PET-MAD-S 1.6 (machine-learned potential) run on Sc2HfIr2 (P-3m1), uniaxial [11-20] strain of +2.25% finished: atomic volume = 20 Å3/atom
DFT (PBEsol) run on KNa2TlCl4 (P2/m) finished: atomic volume = 26 Å3/atom
r2SCAN meta-GGA run on MnFeAl2 (P4/mmm), +1% biaxial strain in the (100) plane finished: atomic volume = 14 Å3/atom
PET-OMAD-S (machine-learned potential) run on AlN (R3m) finished: atomic volume = 10 Å3/atom; vs lab value: AlN (P63mc): volume 10.43 Å³/atom (diffraction)